First-principles data

At the HSE06@PBE level, the trigonal Al₂GaP₂As(11-20) surface (P3m1) (5.9-Å-thick slab) shows a calculated Eg (direct) of 1.128 eV.
At the PBEsol level, the (10-10) surface of Ta2NbN3 (P-62m) (18.0 Å film) shows an average nearest-neighbour interatomic distance of 2.054 Å, a vertical distance between the film's topmost and bottommost nuclei of 17.00 Å and a smallest interatomic separation of 1.966 Å.
According to optB88-vdW, InAs (indium(III) arsenide) has a cell volume per atom of 30.0 A^3/atom. In the lab, it shows a volume of 27.79 Å³/atom (diffraction).
At the r2SCAN level, a (001) slab of Ag (elemental silver) (8.1-Å-thick slab) shows an E_vac − EF of 4.11 eV. Experiment gives it a work function of 4.64 eV (fcc, single crystal, (001) face).
At the r2SCAN level, P_{Se} in rhombohedral MgZnSe₂ (R-3m) (1/26 substitution) shows a unit cell dimension a of 3.819 Å, a cell parameter along the c axis of 18.63 Å, an average distance from the impurity site to the 6 nearest atoms of 2.572 Å and a volume change per atom of -0.294 %.
According to PBEsol, a neutral B vacancy in Fe2B (I4/mcm) (24-atom cell) has a DOS within ~0.4 eV of EF of 0.914 states/eV per atom, a spin polarization around the Fermi energy of -0.68 %, a net spin magnetic moment per cell of 26.76 μB and a largest atomic spin magnetic moment of 1.817 μB.
At the MACE-MPA-0 (machine-learned potential) level, AgSe3 (Im-3m) shows a Poisson's ratio (Hill) of 0.306, a longitudinal wave speed cL in a polycrystal of 3.843 km s⁻¹, a shear sound speed (polycrystalline) of 2.033 km s⁻¹ and a ΘD (elastic) of 242.0 K.
At the HSE06 level, rhombohedral VFeBr₆ (R3) (remark: not the ground state) shows a magnetic moment of 0.87 μ_B/atom.
According to PBE, rhombohedral CuGaTi₂O₆ (R3) has a unit cell dimension a of 5.112 Å and a cell parameter along the c axis of 13.89 Å.
According to LDA, the tetragonal AuNiSn(001) surface (I4/mmm) (6.3-Å-thick slab) has a DOS within ~0.2 eV of EF of 0.842 states/eV per atom.
At the PBEsol level, rhombohedral Tl₈C₄Te₂SeS (R3m) shows a density ρ of 8.517 g/cc, an average nearest-neighbour interatomic distance of 2.402 Å, a unit cell dimension a of 4.021 Å, a cell parameter along the c axis of 85.59 Å, a mean nearest-neighbour (NN) distance of selenium for a coordination number of 4 of 2.781 Å and a mean nearest-neighbour (NN) distance of sulfur for a coordination number of 4 of 2.689 Å.
According to r2SCAN+rVV10, La substituting for Pt in HfPtSe4 (P-3m1) (1 in 4) (remark: doubtful: it includes the strain energy of another functional's geometry) has a substitution energy E_sub of -2.20 eV.
According to PBE0@PBE, cubic Cs₂PbSnCl₆ (Fm-3m) has a calculated band gap of 2.62 eV.
At the r2SCAN level, the Pt2Mo-type VNi₂(001) surface (15.0-Å-thick slab) shows an E_vac − EF of 4.93 eV.
According to PBEsol, the (001) surface of SrSi2 (P4132) (6.5 Å film) has an E_vac − EF of 3.45 eV.
At the PBEsol level, the orthorhombic strontium zirconium oxide(001) surface (Pnma) (11.5-Å-thick slab) shows an average nearest-neighbour interatomic distance of 2.112 Å, a vertical distance between the film's topmost and bottommost nuclei of 10.43 Å and a smallest interatomic separation of 1.925 Å.